Calculated properties

Calculations on La substituting for Th in ThTc2Si2 (I4/mmm) (under +1.6% of biaxial strain in the (001) plane (on the ordered crystal's own axes), 1 in 5) with PBEsol yield a cell length a of 4.259 Å, a lattice parameter c of 9.674 Å, an average bond length at the dopant site (18 nearest neighbors) of 3.288 Å and a change in average atomic volume of 0.408 %.
Calculations on Bi incorporated on the Se sublattice in MoSeTe3W (No. 156) (substituted fraction x = 1/4) with rev-vdW-DF2 yield a cell length a of 3.505 Å, a lattice parameter c of 13.76 Å, an average bond length at the dopant site (3 nearest neighbors) of 2.827 Å and a change in average atomic volume of 1.272 %.
With PBEsol, we obtain for eta-CFe2 a cell length a of 4.246 Å, a b lattice parameter of 4.608 Å, a lattice parameter c of 2.793 Å, a calculated density of 7.519 g/cc, an avg. NN distance r_NN of 1.896 Å and a minimum interatomic distance of 1.896 Å. Experimentally, CFe2 (Pnnm) has a = 4.318 Å (nanostructure, quoted experiment, on the paper's own axes). Experimentally, CFe2 (phase not stated) has a density of 7.185 g/cm³ (X-ray).
Calculations on Ge substituting for Al (site 1 of 6) in GaAl3As4 (Pm) (8.33% Ge) with PBE yield a cell length a of 7.049 Å, a b lattice parameter of 4.079 Å, a lattice parameter c of 13.47 Å, an average bond length at the dopant site (4 nearest neighbors) of 2.541 Å and a change in average atomic volume of 1.032 %.
With PBE, we obtain for Cd incorporated on the B sublattice (site 3 of 3) in B6NSb5 (No. 157) (substituted fraction x = 1/18) a cell length a of 6.165 Å, a lattice parameter c of 5.991 Å, an average distance from the dopant atom to the nearest neighboring atom of 2.123 Å and a change in average atomic volume of 4.146 %.
Calculations on Ta incorporated on the Mo sublattice in α-MoSi2 (No. 139) (11.1% Ta doping) with PBE yield a cell length a of 3.227 Å, a lattice parameter c of 7.920 Å, an average bond length at the dopant site (10 nearest neighbors) of 2.650 Å and a change in average atomic volume of 0.956 %.
Calculations on S incorporated on the Se sublattice in orthorhombic FeSe2 (substituted fraction x = 1/16) with PBEsol yield a cell length a of 4.703 Å, a b lattice parameter of 5.668 Å, a lattice parameter c of 3.532 Å, an average bond length at the dopant site (4 nearest neighbors) of 2.325 Å and a change in average atomic volume of -1.080 %.
Calculations on Se incorporated on the I sublattice (site 1 of 3) in I6Pb2Sn (No. 164) (substituted fraction x = 1/24) with PBE+D3(BJ) yield a cell length a of 4.481 Å, a lattice parameter c of 20.94 Å, an average bond length at the dopant site (3 nearest neighbors) of 2.915 Å and a change in average atomic volume of -1.977 %.
Calculations on In2Ga (I4/mmm) with PBEsol yield a cell length a of 3.242 Å, a lattice parameter c of 12.99 Å, a calculated density of 7.284 g/cc, an avg. NN distance r_NN of 3.075 Å and a minimum interatomic distance of 3.075 Å.
Calculations on NiCu2 (Immm) with PBEsol yield a cell length a of 2.483 Å, a b lattice parameter of 3.524 Å, a lattice parameter c of 7.467 Å, a calculated density of 9.445 g/cc, an avg. NN distance r_NN of 2.476 Å and a minimum interatomic distance of 2.472 Å.
With PBEsol, we obtain for Mn substituting for Nb in D022 NbAl3 (I4/mmm) (20% Mn) a cell length a of 3.814 Å, a lattice parameter c of 8.449 Å, an average bond length at the dopant site (12 nearest neighbors) of 2.759 Å and a change in average atomic volume of -1.870 %.
With r2SCAN, we obtain for In incorporated on the Sn sublattice in chalcopyrite As2BeSn (10% In doping) a cell length a of 5.614 Å, a lattice parameter c of 11.27 Å, an average bond length at the dopant site (4 nearest neighbors) of 2.621 Å and a change in average atomic volume of -0.152 %.
With PBEsol, we obtain for S incorporated on the N sublattice (next to 3 Ge) in Ge5N8Si (No. 82) (6.25% S doping) a cell length a of 6.930 Å, a lattice parameter c of 6.728 Å, an average bond length at the dopant site (3 nearest neighbors) of 2.259 Å and a change in average atomic volume of 4.836 %.
Calculations on Al2NP (No. 156) with PBEsol yield a cell length a of 3.466 Å and a lattice parameter c of 5.772 Å.
Calculations on O substituting for N (site 4 of 4) in In5AlN6 (R3) (8.33% O) with r2SCAN yield a cell length a of 6.019 Å, a lattice parameter c of 16.92 Å, an average bond length at the dopant site (4 nearest neighbors) of 2.169 Å and a change in average atomic volume of 0.895 %.
Calculations on SSe3 (No. 144) with PBEsol yield a cell length a of 8.184 Å and a lattice parameter c of 4.951 Å.
Calculations on Zn substituting for Al (site 1 of 4) in Al4Se3S (P3m1) (1 in 16) with PBE+D3(BJ) yield a cell length a of 3.708 Å, a lattice parameter c of 15.80 Å, an average bond length at the dopant site (4 nearest neighbors) of 2.411 Å and a change in average atomic volume of -0.924 %.
With PBEsol, we obtain for Hg4Se5Zn (No. 8) a cell length a of 7.394 Å, a b lattice parameter of 4.269 Å and a lattice parameter c of 17.69 Å.
Calculations on Ge substituting for Al (site 2 of 2) in InGa4Al2Sb7 (P1) (1 in 4) with PBE yield a cell length a of 4.460 Å, a b lattice parameter of 7.698 Å, a lattice parameter c of 13.34 Å, an average bond length at the dopant site (4 nearest neighbors) of 2.753 Å and a change in average atomic volume of 1.062 %.
Calculations on In2Li2S3Se (No. 5) with r2SCAN yield a cell length a of 12.72 Å, a b lattice parameter of 5.746 Å and a lattice parameter c of 5.807 Å.
Calculations on rock-salt NSc with PBE yield a cell length a of 4.510 Å. In experiments on it, a = 4.496 Å (face-centred cubic).
Calculations on kotulskite (PdTe) (P63/mmc) with PBE yield a cell length a of 4.214 Å, a lattice parameter c of 5.732 Å, a calculated density of 8.819 g/cc, an avg. NN distance r_NN of 2.823 Å and a minimum interatomic distance of 2.823 Å. In the lab, it shows a = 4.152, c = 5.671 Å (NiAs-type hexagonal, powder X-ray diffraction) and a density of 9.18 g/cm³ (kotulskite, nickeline type).
Calculations on Ga3As2Sb (P3m1) with PBE yield a cell length a of 4.181 Å and a lattice parameter c of 20.48 Å.
Calculations on As incorporated on the Si sublattice (next to 5 Si, 3 Ta and 2 Ti) in Si8Ta3Ti (No. 21) (6.25% As doping) with r2SCAN yield a cell length a of 8.506 Å, a b lattice parameter of 8.605 Å, a lattice parameter c of 4.776 Å, an average bond length at the dopant site (10 nearest neighbors) of 2.730 Å and a change in average atomic volume of 1.341 %.
With PBEsol, we obtain for Bi4Ni3 (No. 12) a cell length a of 12.78 Å, a b lattice parameter of 4.120 Å, a lattice parameter c of 5.676 Å, a calculated density of 11.77 g/cc, an avg. NN distance r_NN of 2.689 Å and a lattice parameter β (conventional cell) of 107.0 °.
With PBE, we obtain for Hf incorporated on the W sublattice (next to 10 Si) in GeMoSi7W3 (No. 38) (substituted fraction x = 1/6) a cell length a of 3.258 Å, a b lattice parameter of 6.521 Å, a lattice parameter c of 16.00 Å, an average bond length at the dopant site (10 nearest neighbors) of 2.687 Å and a change in average atomic volume of 2.091 %.
Calculations on I incorporated on the Se sublattice (site 1 of 3) in Bi2Se3Te3Y2 (No. 1) (substituted fraction x = 1/9) with PBE+D3(BJ) yield a cell length a of 4.218 Å, a b lattice parameter of 7.278 Å, a lattice parameter c of 10.33 Å, an average bond length at the dopant site (6 nearest neighbors) of 3.332 Å and a change in average atomic volume of 1.829 %.
Calculations on C incorporated on the P sublattice in AsGaPTl (No. 25) (doped with 12.5% carbon and biaxially strained by -0.75% in the (001) plane (tetragonal {001})) with PBEsol yield a cell length a of 4.050 Å, a b lattice parameter of 4.092 Å, a lattice parameter c of 5.829 Å, an average bond length at the dopant site (4 nearest neighbors) of 2.146 Å and a change in average atomic volume of -1.695 %.
With PBEsol, we obtain for FeCo2Ni3 (P4mm) a cell length a of 2.446 Å, a lattice parameter c of 10.55 Å, a calculated density of 9.203 g/cc, an avg. NN distance r_NN of 2.442 Å and a minimum interatomic distance of 2.435 Å.
Calculations on Cu incorporated on the Zn sublattice in zinc-blende SZn (No. 216) (substituted fraction x = 1/16) with PBEsol yield a cell length a of 5.346 Å, an average bond length at the dopant site (4 nearest neighbors) of 2.266 Å and a change in average atomic volume of -0.850 %.
Calculations on CNZr3 (No. 148) with PBEsol yield a cell length a of 5.652 Å and a lattice parameter c of 15.80 Å.
With r2SCAN+D3(BJ), we obtain for P incorporated on the Se sublattice (site 4 of 7) in SSe7Sn4 (No. 6) (substituted fraction x = 1/14) a cell length a of 6.624 Å, a b lattice parameter of 3.832 Å, a lattice parameter c of 11.89 Å, an average bond length at the dopant site (3 nearest neighbors) of 2.589 Å and a change in average atomic volume of -2.864 %.